Formula & Symmetry & Case & Method & Result & experimental value \\
\hline
Y3InN4 & Cmmm & - & HSE06@PBE & calculated band gap 2.0 eV & - \\
C15 KBi2 & - & - & LDA & volume 35 Å³ per atom & - \\
CdI2 (cadmium iodide) & - & ultrathin sheet & PBE0@PBE & calculated band gap 4.2 eV & - \\
Zn2Ge3Pb3O8 & P4mm & cell parameters taken from Zn2Ge3Sn3O8 & LDA & calculated band gap 0.2 eV & - \\
CoPt2NiGe4 & Pm & -1.6% uniaxial strain along [100] & r²SCAN & length of lattice vector a 5.334 Å; b 3.618 Å; unit-cell edge length c 6.084 Å; theoretical density 11.29 g/cm³; mean NN distance 2.383 Å; min. Pt–1NN distance 2.480 Å & - \\
cesium silver bismuth chloride double perovskite & - & -3.6% (111) biaxial strain & CHGNet 0.3.0 (machine-learned potential) & volume 32 Å³ per atom & unstrained Cs2AgBiCl6 (Fm-3m): volume 31.43 Å³/atom (293 K, diffraction) \\
Mg5HgS3Te3 & P3m1 & - & LDA & heat of formation -0.9 eV per atom & - \\
Y2InGaO6 & P-6m2 & on the lattice of Sc2InGaO6 & PBE & direction-averaged hole mass mh (harmonic mean) 1.237 m_0 & - \\